DFT results

Task: estimate the GW (G₀W₀@PBE) result for CaMg2Bi2 in P-3m1 (+1% biaxial strain in the (0001) plane).
Answer: calculated direct gap Eg,dir 0.942 eV

Task: estimate the PET-OMAD-S (machine-learned potential) result for hexagonal K1 Nb1 Se2 in P63/mmc (ε_biax = -3% in the (0001) plane).
Answer: atomic volume 21 A^3/atom
Measurements on unstrained K1 Nb1 Se2 (P63/mmc) find a volume of 22.34 Å³/atom (diffraction).

Q: What does MACE-MPA-0+D3(BJ) (machine-learned potential) give for trigonal Cd2 Hg1 Te6 Zn3 in P3m1?
A: The incompressibility is 46 GPa.

Q: What does EAM (force field) give for AgPb3 in I4/mmm?
A: The atomic volume is 27 A^3/atom.

Q: What does SevenNet-l3i5 (machine-learned potential) give for monoclinic Lu1 O8 Ta2 Y1 in P2?
A: The lowest optical-branch frequency at the BZ center (negative for an imaginary mode) is 69.91 1/cm.

Task: estimate the PBEsol result for monoclinic Ni1 Pd2 Ru1 Si4 in Pm ([100] axis strained uniaxially by +1.2%).
Answer: a-axis lattice constant 5.665 Å, lattice constant b 3.100 Å, cell length c 6.161 Å, density 7.442 g/cm³, mean nearest-neighbour (NN) spacing 2.371 Å and shortest Ni nearest-neighbour distance 2.322 Å

Q: What does revTPSS give for rhombohedral Bi1 Co3 In1 S2 in R-3m?
A: The mean density of states in a window of roughly ±0.2 eV centred on EF is 0.342 states/eV per atom, the spin polarisation in the vicinity of the Fermi level is 59.88 % and the largest local spin magnetic moment μ_spin is 0.354 μB.

Q: What does MACE-MPA-0 (machine-learned potential) give for rhombohedral Al1 As5 Ga2 In2 in R3m (R3m atomic arrangement with 43% mixed pairs)?
A: The atomic volume is 26 A^3/atom.

Q: What does HSE06@PBE give for orthorhombic Cs1 Pt3 Rb1 S4 in Cmcm?
A: The calculated electronic band gap is 2.5 eV.

Task: estimate the HSE06@PBE result for monoclinic Ba1 C1 Cl1 N1 S1 in P21/m.
Answer: calculated direct gap Eg,dir 5.357 eV

Task: estimate the PBEsol result for Al1 Sb1 ([111] axis strained uniaxially by -2%).
Answer: calculated direct gap Eg,dir 1.224 eV
Experiment gives unstrained Al1 Sb1 (zincblende, F-43m) a smallest direct gap of 2.3 eV (0 K, at zone centre).

Task: estimate the vdW-DF-cx result for hexagonal Mo1 Nb1 Se4 in P-6m2 (remark: doubtful: it includes the strain energy of another functional's geometry).
Answer: formation enthalpy -0.8 eV atom⁻¹

Q: What does PBE give for orthorhombic ordered Hf0.5Zr0.5Si2 in Amm2?
A: The density is 6.371 g/cm³, the mean nearest-neighbour (NN) spacing is 2.578 Å, the a-axis lattice constant is 3.666 Å, the lattice constant b is 3.695 Å, the cell length c is 14.70 Å and the average of the 10 shortest interatomic distances from the Zr site is 2.815 Å.

Task: estimate the r2SCAN result for Cs3NbO8 in I-42m.
Answer: density 4.492 g/cm³, mean nearest-neighbour (NN) spacing 1.902 Å, a-axis lattice constant 7.438 Å, cell length c 8.280 Å and avg. 1NN shell distance (Cs site) 3.220 Å
When it is measured, a = 7.395 Å (powder X-ray diffraction).

Q: What does SevenNet-l3i5 (machine-learned potential) give for SnHf3O8 in P3m1?
A: The formation enthalpy is -2.8 eV atom⁻¹.

Q: What does HSE06@PBE give for monoclinic Al1 O6 Y3 in Cm (+2.4% equibiaxial strain in (001), other strain components zero)?
A: The calculated direct gap Eg,dir is 5.350 eV.

Q: What does HSEsol give for Ga1 Sb1 (in the unit cell of GaBi)?
A: The calculated electronic band gap is 0.0 eV.
As measured, unstrained Ga1 Sb1 (zincblende, F-43m) has a band gap of 0.7 eV (300 K).

Q: What does rigid-ion Morse (force field) give for orthorhombic ordered Sn0.5Si0.5O2 in Pmmm (P = 20 GPa)?
A: The atomic volume is 10 A^3/atom.

Q: What does rVV10 give for trigonal Ge1 In3 Sb1 Se7 in P3m1?
A: The a-axis lattice constant is 4.078 Å, the cell length c is 22.05 Å, the density is 5.709 g/cm³, the mean nearest-neighbour (NN) spacing is 2.792 Å, the shortest Ge nearest-neighbour distance is 2.854 Å and the maximum first-shell bond length around germanium is 2.871 Å.

Task: estimate the PBEsol result for orthorhombic Hf1 Nb3 O3 Se5 in Pmm2.
Answer: mean density of states in a window of roughly ±0.4 eV centred on EF 0.335 states/eV per atom

Q: What does r²SCAN+SOC give for filled skutterudite LaOs4Sb12 (remark: doubtful)?
A: The mean density of states in a window of roughly ±0.4 eV centred on EF is 0.299 states/eV per atom.

Q: What does GFN1-xTB (tight binding) give for WMoSe4 in Pmma (-1% biaxial strain in the (100) plane)?
A: The E_strained − E_unstrained is 2.109 meV atom⁻¹ and the mean biaxial stress (tension positive) is -1.795 GPa.

Q: What does PET-OMat-S (machine-learned potential) give for TiCo6Ge3Si3 in P-6m2 (remark: without LO-TO splitting)?
A: The maximum zone-center phonon frequency (no LO-TO splitting) is 464 1/cm.

Task: estimate the LDA result for WC-type MoN in P-6m2 (+0.8% biaxial strain in the (0001) plane) (remark: without LO-TO splitting).
Answer: maximum zone-center phonon frequency (no LO-TO splitting) 523 1/cm

Task: estimate the PBEsol result for Sc2GaAlS6 in R3 (-2% uniaxial strain along [0001]).
Answer: atomic volume 19 A^3/atom

Q: What does PBEsol give for tetragonal Cd1 Mg2 O4 Zn1 in P-4m2 ([110] axis strained uniaxially by -1%)?
A: The CBM effective mass is 0.24 m_e.

Q: What does r2SCAN give for triclinic Ba3 Mo4 O16 Sr1 in P1 (ε_biax = +0.75% in the (010) plane)?
A: The E_strained − E_unstrained is 0.658 meV atom⁻¹ and the mean biaxial stress (tension positive) is 0.845 GPa.

Q: What does PBE give for tetragonal Cu1 La1 O1 Se1 in P4/nmm?
A: The density is 6.720 g/cm³, the mean nearest-neighbour (NN) spacing is 2.455 Å, the a-axis lattice constant is 4.075 Å, the cell length c is 8.854 Å and the average of the 4 shortest interatomic distances from the Se site is 2.527 Å.
In the lab, it shows a = 4.066, c = 8.812 Å.

Task: estimate the r2SCAN result for a 2D slab of Bi2 Br2 Hf1 Zr1 (in-plane εxx = εyy = +1%).
Answer: work function φ 4.4 eV

Q: What does PET-OMAD-S (machine-learned potential) give for pyrite-type SiP2 in Pa-3?
A: The incompressibility is 115 GPa.
Experimentally, SiP2 (phase not stated) has a bulk modulus of 128.4 GPa (298 K).

Task: estimate the PBE result for TiCoPtAl in Pmmm.
Answer: formation enthalpy -0.7 eV atom⁻¹

Q: What does Stillinger-Weber (force field) give for trigonal Cd1 Hg1 Te3 Zn1 in P3m1 (-3.6% equibiaxial strain in (0001), other strain components zero) (remark: without LO-TO splitting)?
A: The maximum zone-center phonon frequency (no LO-TO splitting) is 281 1/cm.